First-principles data

When V3Cu3B (Fd-3m) is calculated with PBE, the magnetization M is 0.00 μ_B/atom. We ran PBE on L10 FeNi (P4/mmm) (-3% uniaxial strain along [110], other dimensions held) and found that its magnetization M is 1.53 μ_B/atom. In experiments on unstrained FeNi (alloy, Fm-3m), the saturation moment per atom is 1.64 μB (magnetic induction). When Co2TlF6 (P1, triclinic) is calculated with PBE+U, the magnetization M is 0.00 μ_B/atom. When Co3Te4 (Fd-3m, cubic) (+1% biaxial strain in the (001) plane) is calculated with PBE, the magnetization M is 0.00 μ_B/atom. We ran PBE on CoNiAl2 (P2/m, monoclinic) (+1.5% biaxial strain in the (010) plane) and found that its magnetization M is 0.22 μ_B/atom. When SrMnCO2 (Pmmm, orthorhombic) (+2% uniaxial strain along [100], other dimensions held) is calculated with PBEsol, the magnetization M is 0.00 μ_B/atom. We ran PBEsol on BaYMn2O5 (P4/mmm, tetragonal) (remark: not the ground state) and found that its magnetization M is 0.88 μ_B/atom. In the lab, BaYMn2O5 (P4/nmm) shows a saturation moment per atom of 0.1056 μB (powder, magnetization). We ran PBEsol on Li4Mn4PAs3 (P4mm, tetragonal) and found that its magnetization M is 0.00 μ_B/atom. When Cu3Au-type Ni3Mn is calculated with PBEsol, the magnetization M is 1.13 μ_B/atom. In the lab, it shows a saturation moment per atom of 1.1 μB (Cu3Au type, 0 K, ordered state). We ran PBE on CrB3P (P21/c, monoclinic) and found that its magnetization M is 0.00 μ_B/atom. When iron dichloride (FeCl2) (C2/m, monoclinic) (-3% biaxial strain in the (001) plane) is calculated with rev-vdW-DF2 (remark: not the ground state), the magnetization M is 0.00 μ_B/atom. In the lab, unstrained FeCl2 (R-3m) shows a saturation moment per atom of 1.467 μB (single crystal, in a saturating field, 4.2 K, saturation magnetisation above the metamagnetic transition). We ran PW91 on CuFe2Co2Ni7 (P-4m2, tetragonal) and found that its magnetization M is 1.03 μ_B/atom. We ran PBE on CaMn2Te3 (P-3m1, trigonal) (remark: not the ground state) and found that its magnetization M is 1.62 μ_B/atom. We ran PBEsol on Fe3NiSi (P213, cubic) (+1.2% biaxial strain in the (001) plane) and found that its magnetization M is 1.32 μ_B/atom. When CoAg2Cu (P-6m2, hexagonal) is calculated with PBEsol, the magnetization M is 0.44 μ_B/atom. When antiperovskite Fe3RhN (Pm-3m) (-1% biaxial strain in the (001) plane) is calculated with LDA, the magnetization M is 1.57 μ_B/atom. When unstrained Fe3RhN (Pm-3m) is measured, the net moment is 1.66 μB/atom (from the saturation magnetisation). We ran r²SCAN+rVV10 on L21 MnRh2Sn and found that its magnetization M is 1.26 μ_B/atom. In the lab, it shows a saturation moment per atom of 0.775 μB (L2_1). When CrCuAs (P-62m, hexagonal) is calculated with PBE (remark: not the ground state), the magnetization M is 1.30 μ_B/atom. We ran PBEsol on Sr2CuSbO6 (Fm-3m, cubic) (+2% uniaxial strain along [001], other dimensions held) and found that its magnetization M is 0.00 μ_B/atom. We ran vdW-DF-C09 on MnFe2Pd4Pt5 (Pmm2, orthorhombic) (on the lattice of MnFe2Pd4Ni5) and found that its magnetization M is 1.00 μ_B/atom. When barium nickel vanadate (BaNi2V2O8) (R-3, rhombohedral) is calculated with r2SCAN, the magnetization M is 0.00 μ_B/atom. When BaCaRu2O6 (Imm2) is calculated with HSE06, the magnetization M is 0.40 μ_B/atom. When PbVO3 (P4mm, tetragonal) is calculated with PBE, the magnetization M is 0.20 μ_B/atom. We ran MS2 on a two-dimensional crystal of CrSnTe3 and found that its magnetization M is 0.60 μ_B/atom. When FeIrPt2 (Fm-3m) is calculated with r2SCAN, the magnetization M is 0.82 μ_B/atom. We ran PBEsol on a two-dimensional crystal of nickel(II) metavanadate (NiV2O6) (+1.5% biaxial strain in its plane) and found that its magnetization M is 0.22 μ_B/atom. When Ba2FeNbO6 (P4/mmm) is calculated with PBEsol (remark: not the ground state), the magnetization M is 0.39 μ_B/atom. When Fe3Sn (Fm-3m) is calculated with WC, the magnetization M is 1.52 μ_B/atom. Experimentally, Fe3Sn (P63/mmc) has a saturation moment per atom of 1.7 μB (single crystal, 2 K, SQUID magnetometry). When Fe2Pt (R32, rhombohedral) is calculated with optB86b-vdW, the magnetization M is 1.87 μ_B/atom. When CaFeOS (Cmc21) (-1.5% biaxial strain in the (001) plane, other dimensions held) is calculated with vdW-DF-cx, the magnetization M is 0.00 μ_B/atom. We ran PBEsol on Fe5Co4Ni (R-3m) and found that its magnetization M is 2.10 μ_B/atom. When Fe5Co4Ni (alloy, Im-3m) is measured, the saturation moment per atom is 2.126 μB (300 K, VSM saturation at room temperature). When K2AgMnF6 (Fm-3m, cubic) is calculated with LDA, the magnetization M is 0.40 μ_B/atom.